## Ge1 O1 S1 (Cm)
rVV10 results
highest phonon frequency at q = 0 for the cell used in the calculation: 523.0 cm⁻¹
mixing enthalpy with respect to P63mc GeS<sub>2</sub> and P63mc GeO<sub>2</sub>: 97.03 meV/atom

## Pt1 Sb1 Y1 (F-43m)
LDA results
calculated band gap: 0.43 eV
experimental value: band gap = 0.16 eV (high-temperature resistivity)

## tetradymite Bi<sub>2</sub>Te<sub>2</sub>S, [11-20], [0001] shear strain component = +2.4%
HSE06 results
calculated band gap: 0.74 eV
experimental value: unstrained Bi2Te2S (R-3m): band gap = 0.22 eV (polycrystal, from the Seebeck coefficient against temperature)

## Mg2 Sc1 Sn1 (P4/mmm), (001) biaxial strain, ε = +2.4%
r²SCAN results
lowest optical-branch frequency at the BZ center (negative for an imaginary mode): 139.0 cm⁻¹

## S5 Se1 Sn2 Zr1 (P3m1), (0001) biaxial strain, ε = -1.6%
r2SCAN+D3(BJ) results
cell volume per atom: 22.9 A^3/atom

## Al2 Mo1 Ti2 (C2/m)
PET-MAD-S 1.6 (machine-learned potential) results
heat of formation: -0.31 eV atom⁻¹

## AcZn2PN4 (I-42m)
GGA-PBEsol results
electron effective mass m*: 0.26 mₑ

## Be1 Cs4 Sb2 (R-3m), in the Cs<sub>4</sub>BeAs<sub>2</sub> lattice
r2SCAN0 results
calculated band gap: 2.85 eV

## Ir4Ga3Ge (P4/mmm), on the lattice of Co4Ga3Ge
GGA-PBEsol results
average DOS within approximately ±0.2 eV of the Fermi level: 0.562 states/eV per atom

## Al1 As3 In3 Sb1 (Pmm2), external pressure of 2 GPa
r²SCAN results
remark: without LO-TO splitting
highest optical phonon frequency at Γ: 346 cm⁻¹

## Ba2 Mg2 Sb4 Sr1 (C2/m), in the Ba<sub>2</sub>SrMg<sub>2</sub>As<sub>4</sub> lattice
r²SCAN results
remark: without LO-TO splitting
highest optical phonon frequency at Γ: 303 cm⁻¹

## Cu2 V3 (I4/mmm), external pressure of 3 GPa
r²SCAN results
cell volume per atom: 12.4 A^3/atom

## In4 Sn1 Te7 (P-3m1)
r2SCAN+rVV10 results
heat of formation: -0.36 eV atom⁻¹

## Al1 Ga1 In2 Se4 (I-42m)
WC results
average DOS within approximately ±0.2 eV of the Fermi level: 0.101 states/eV per atom

## Li2BeGeSe4 (I-4)
r2SCAN+D3(BJ) results
direction-averaged hole mass m<sub>h</sub> (harmonic mean): 0.482 mₑ

## Li3 O4 U1 (I4/mmm)
TASK results
largest atomic spin magnetic moment: 1.156 Bohr magnetons

## Sn3Ge3N8 (R-3m)
GGA-PBEsol results
remark: doubtful
static ε<sub>r</sub>: 17.5

## Al5As3Sb2 (Imm2)
PET-MAD-S 1.6 (machine-learned potential) results
lowest optical-branch frequency at the BZ center (negative for an imaginary mode): 59.52 cm⁻¹
average lattice thermal conductivity at 300 K: 30.93 W/(m·K)
lattice thermal conductivity (κ<sub>xx</sub> + κ<sub>yy</sub> + κ<sub>zz</sub>)/3 at 300 K with one isotope per element: 31.36 W/(m·K)

## NaLa2RbTe4 (P2/m)
r²SCAN results
lowest optical-branch frequency at the BZ center (negative for an imaginary mode): 42.91 cm⁻¹

## Co2 Mg6 Ni3 Rh1 (Immm), +2% biaxial strain in (001), no Poisson relaxation
GGA-PBEsol results
remark: without LO-TO splitting
highest optical phonon frequency at Γ: 323 cm⁻¹

## Hf1 S5 Se1 Ti2 (P3m1)
LDA results
average DOS within approximately ±0.2 eV of the Fermi level: 0.172 states/eV per atom

## TiCu2Al (Fm-3m)
HISS results
remark: without LO-TO splitting
highest optical phonon frequency at Γ: 300 cm⁻¹

## Co1 Zr5 (P4/mmm), [100], [001] shear strain component = +4.5%
HSEsol results
remark: without LO-TO splitting
highest optical phonon frequency at Γ: 215 cm⁻¹

## Al1 As1
LDA results
bulk modulus: 76 GPa
experimental value: bulk modulus = 77 GPa (zincblende)

## Ga1 Hf1 Rh6 (P4/mmm)
MS0 results
average DOS within approximately ±0.2 eV of the Fermi level: 0.681 states/eV per atom

## MoSiSb (P4/nmm)
mBEEF results
average DOS within approximately ±0.2 eV of the Fermi level: 0.598 states/eV per atom

## Cd1 Hg1 S2 (Pmc2<sub>1</sub>)
r²SCAN results
ρ: 6.087 g cm⁻³
average nearest-neighbor distance ⟨d<sub>NN</sub>⟩: 2.549 Å
a-axis lattice constant: 4.183 Å
length of lattice vector b: 7.226 Å
c lattice constant: 6.809 Å
mean bond length between the Cd site and its 4 nearest neighbours: 2.545 Å

## Al4 Ru5 Ta1 (P4/mmm)
r²SCAN results
remark: without LO-TO splitting
highest optical phonon frequency at Γ: 364 cm⁻¹

## Cs2 Ge1 Hg1 Se4 (I-4)
LDA results
heat of formation: -0.72 eV atom⁻¹

## dehydroxylated pyrophyllite (Al<sub>2</sub>Si<sub>4</sub>O<sub>11</sub>)
HSE06+D3(BJ) results
cell volume per atom: 12.7 A^3/atom
experimental value: volume = 13.02 Å³/atom (diffraction)

## La3Zn2Ga (P4/mmm)
HSE06 results
heat of formation: -0.43 eV atom⁻¹

## K2PbSe2O8 (R-3m), -0.8% biaxial strain in the (11-20) plane
LDA results
calculated lowest direct band-gap energy E<sub>dir</sub>: 3.938 eV